B20 CoSi: calculated and measured properties

### Bulk modulus
| source | value | notes |
|---|---|---|
| MS2 | 245 GPa | calculated |
| revPBE+D3 | 254 GPa | calculated |
| PBE0 | 211 GPa | calculated |
| B3LYP | 198 GPa | calculated |
| PET-OMAD-S (machine-learned potential) | 226 GPa | calculated |
| PBEsol | 242 GPa | calculated |
| r2SCAN+rVV10 | 251 GPa | calculated |
| r2SCANh | 260 GPa | calculated |
| r2SCAN | 247 GPa | calculated |
| PET-OMat-S (machine-learned potential) | 217.9 GPa | calculated |
| PBE | 219.2 GPa | calculated |
| optB88-vdW | 209 GPa | calculated |
| LDA | 256 GPa | calculated |
| HSE06 | 208 GPa | calculated |
| experiment | 207 GPa | - |

### Density
| source | value | notes |
|---|---|---|
| LDA | 7.02 g/cm³ | calculated |
| PBE | 6.648 g/cm³ | calculated |
| derived from the RPA on the volume (on r2SCAN's orbitals) | 6.58 g/cm³ | calculated |
| r2SCAN-L | 6.75 g/cm³ | calculated |
| r2SCAN | 6.863 g/cm³ | calculated |
| PBEsol | 6.849 g/cm³ | calculated |
| r2SCAN+rVV10 | 6.9 g/cm³ | calculated |
| revTPSS | 6.89 g/cm³ | calculated |
| r2SCANh | 6.97 g/cm³ | calculated |
| experiment | 6.582 g/cm³ | X-ray |

### Thermal expansion at 300 K
| source | value | notes |
|---|---|---|
| first-order quasi-harmonic phonons in HSE06 (with r2SCAN's k-mesh correction) | 8.59 10⁻⁶/K | calculated |
| fully quasi-harmonic phonons in HSE06 (with r2SCAN's k-mesh correction) | 9 10⁻⁶/K | calculated |
| r2SCAN | 8.7 10⁻⁶/K | calculated |
| PBEsol, quasi-harmonic to first order | 8.7 10⁻⁶/K | calculated |
| PET-OMAD-S (machine-learned potential) | 8.8 10⁻⁶/K | calculated |
| PBEsol | 8.271 10⁻⁶/K | calculated |
| r2SCAN, quasi-harmonic to first order | 8.7 10⁻⁶/K | calculated |
| experiment | 9.8 10⁻⁶/K | 300 K, dilatometry |
| experiment | 11.1 10⁻⁶/K | 293 to 1073 K |
| experiment | 10.4 10⁻⁶/K | 300 K, dilatometry |
| experiment | 10.6 10⁻⁶/K | 300 to 1073 K |

### C11
| source | value | notes |
|---|---|---|
| PBE0 | 332 GPa | calculated |
| HSE06 | 342 GPa | calculated |
| MACE-MPA-0 (machine-learned potential) | 420.9 GPa | calculated |
| PET-OMAD-S (machine-learned potential) | 380.4 GPa | calculated |
| PBEsol | 407.4 GPa | calculated |
| rVV10 | 359 GPa | calculated |
| r2SCAN+D4 | 432 GPa | calculated |
| optB86b-vdW | 375 GPa | calculated |
| PBE | 367.7 GPa | calculated |
| r2SCANh | 443 GPa | calculated |
| vdW-DF2 | 266 GPa | calculated |
| r2SCAN | 418 GPa | calculated |
| SevenNet-0 (machine-learned potential) | 337.5 GPa | calculated |
| LDA | 427 GPa | calculated |
| experiment | 345.3 GPa | single crystal, 300 K |

### Debye temperature
| source | value | notes |
|---|---|---|
| PET-MAD-S 1.6 (machine-learned potential) | 631.4 K | calculated |
| LDA | 669.6 K | calculated |
| r2SCAN | 664.1 K | calculated |
| PET-OMAD-S (machine-learned potential) | 632.4 K | calculated |
| AM05 | 675.3 K | calculated |
| PET-OMat-S (machine-learned potential) | 625.3 K | calculated |
| PBEsol | 653.6 K | calculated |
| HSE06 | 668.5 K | calculated |
| PBE | 627 K | calculated |
| GFN1-xTB (tight binding) | 507.9 K | calculated |
| experiment | 625 K | B20, from elastic constants |